Computed values

scandium monoantimonide (ScSb) in P63/mmc / HSE06 (remark: doubtful: it includes the strain energy of another functional's geometry) / formation enthalpy -1.14 eV atom⁻¹; vs measured: ScSb (Fm-3m): formation enthalpy -224 kJ/mol (298 K, direct synthesis calorimetry)